Calculated properties

- vacancy-ordered double perovskite Cs2TeCl6 (Fm-3m): HSE06@PBE computed band gap Eg 3.39 eV; vs experimental value: optical gap 2.51 eV (powder, optical absorption edge)
- Ru7Ni (Im-3m, cubic): DFT-PBEsol formation energy per atom 0.60 eV/atom
- Pb2HfSnO6 (P4mm, tetragonal): DFT-PBEsol hole effective mass mh* harmonically averaged over directions 0.925 m₀
- NaGdO2 (I41/amd, tetragonal), +3% biaxial strain in the (001) plane: DFT (r2SCAN) computed band gap Eg 3.92 eV
- InTe (Fm-3m), at 3 GPa: DFT-PBE (remark: without LO-TO splitting) highest phonon wavenumber at q = 0 (without LO–TO splitting) 96 cm^-1
- MgHgTe2 (R3m, rhombohedral): BLYP (remark: without LO-TO splitting) highest phonon wavenumber at q = 0 (without LO–TO splitting) 220 cm^-1
- WMoSe2Te2 (P3m1, trigonal): hybrid DFT (HSE06) (remark: doubtful: the k-points may have missed a band edge, or a crossing of bands) computed band gap Eg 0.93 eV
- HgZnTe2 (R3m): Stillinger-Weber (force field) volume per atom 30.9 Å³ per atom